Simulation summary

Calculations on ordered NbTe0.5Se1.5 (P3m1) with r²SCAN+D3(BJ) yield a heat of formation of -0.86 eV atom⁻¹.
Calculations on AlB2-type niobium diboride (P6/mmm) (+1.6% biaxial strain parallel to (10-10)) with PBEsol+SOC yield a DOS within ~0.2 eV of EF of 0.350 states/eV per atom, a mean Fermi speed of 8.044 10⁵ m/s, an E(ε) − E(0) of 9.175 meV atom⁻¹ and a direction-averaged in-plane stress σip (positive for tension) of 9.857 GPa.
Calculations on HfNb3CN3 (Pm-3m) with BEEF-vdW yield a mean atomic volume of 11.2 Å3/atom.
With r2SCAN meta-GGA, we obtain for Ag2HgSnSTe3 (Cm) (remark: without LO-TO splitting) a top zone-centre optical mode of 301 cm⁻¹.
Calculations on NbRh2Al3 (P4/mmm) (-1% biaxial strain in the (001) plane) with HSE06 hybrid DFT yield a lowest zone-center optical phonon frequency (negative if imaginary) of 118.5 cm⁻¹.
With GGA-PBEsol, we obtain for ordered Sc0.625In0.375N (R-3m) (remark: without LO-TO splitting) a top zone-centre optical mode of 627 cm⁻¹.
With GGA-PBEsol, we obtain for YPd2AgGa2 (P-3m1) a heat of formation of -0.67 eV atom⁻¹.
Calculations on ordered Ba0.5Sr0.5Te (R-3m) ([11-20] axis strained uniaxially by +3%) with r²SCAN+D3(BJ)-ATM yield a total (electronic + ionic) dielectric constant of 11.0.
With HSE06 hybrid DFT, we obtain for Hf6TaNbAl4 (C2/m) a DOS within ~0.4 eV of EF of 0.639 states/eV per atom and an energy of mixing ΔE_mix (reference states: Hf3NbAl2 and Hf3TaAl2, both in space group P-3m1) of 0.897 meV atom⁻¹.
With r2SCAN meta-GGA, we obtain for InAl6Sb7 (R3m) a mean atomic volume of 30.2 Å3/atom.
Calculations on 1T-titanium diselenide ([1-100] axis strained uniaxially by -2.4%) with r²SCAN+D3(BJ) yield a DOS within ~0.2 eV of EF of 0.239 states/eV per atom, a mean Fermi speed of 3.654 10⁵ m/s, an E(ε) − E(0) of 4.738 meV atom⁻¹ and a uniaxial stress (tension positive) of -2.842 GPa.
Calculations on NaSnN (P63mc) with r²SCAN+rVV10 yield a mean atomic volume of 17.2 Å3/atom. Experimentally, it has a volume of 17.44 Å³/atom (220 K, diffraction).
With GGA-PBEsol, we obtain for Ga3PAsSb (P3m1) a C33 of 136.9 GPa, a C44 of 34.90 GPa, a ν (Hill average) of 0.252, an empirically predicted hardness HV of 5.853 GPa, a polycrystalline longitudinal sound velocity of 4.784 km s⁻¹ and a transverse wave speed cT in a polycrystalline solid of 2.755 km s⁻¹.
With r2SCAN meta-GGA, we obtain for BaAu2GaGe (I-4m2) (-2.25% biaxial strain parallel to (110)) an a-axis length of 4.650 angstrom, a c-axis lattice parameter of 10.60 angstrom, a density of 9.780 g/cm3, a ⟨dNN⟩ of 2.798 angstrom, a minimum first-shell coordination distance d_min of Ge of 2.622 angstrom and a maximum first-shell Ge–neighbour separation r_max of 2.622 angstrom.
With BLYP, we obtain for TiRh3 (Pm-3m) ([111] axis strained uniaxially by -1.5%) a DOS within ~0.2 eV of EF of 1.006 states/eV per atom, a mean Fermi speed of 3.828 10⁵ m/s, an E(ε) − E(0) of 3.627 meV atom⁻¹ and a uniaxial stress (tension positive) of -5.231 GPa.
Calculations on LaCo2GeSi (I4mm) with r²SCAN+rVV10 yield a heat of formation of -0.62 eV atom⁻¹.
Calculations on Heusler MnCo2Si (Fm-3m) with SCAN yield a calculated energy gap of 0.00 eV. In experiments on it, the band gap is 0 eV (full-Heusler, metallic, no gap).
With HSE06 hybrid DFT, we obtain for K2NaAuF6 (Fm-3m) (remark: doubtful: a missing or small moment may come from starting with too little spin, or none) a calculated energy gap of 0.00 eV.
With r2SCAN meta-GGA, we obtain for HfTaZn (Fmmm) an EPC constant λ of 0.611 and an electron mean free path at 300 K of 2.896 nm.
With HSE06 hybrid DFT, we obtain for ScAu4Sn (P6/mmm) a lowest zone-center optical phonon frequency (negative if imaginary) of -26.52 cm⁻¹.
With r²SCAN+SOC, we obtain for SrCaPt2Cd (Imm2) a mean atomic volume of 23.5 Å3/atom.
With HSEsol, we obtain for Lu6TeO12 (R-3) (using the Y6TeO12 cell parameters) a calculated minimum vertical band gap of 4.687 eV.
Calculations on HfSi3CGe3 (Pmm2) with DFT-LDA yield a heat of formation of 0.11 eV atom⁻¹.
With PET-OMat-S+D3(BJ) (machine-learned potential), we obtain for KMgCuS2 (P2/c) a lowest zone-center optical phonon frequency (negative if imaginary) of 16.56 cm⁻¹.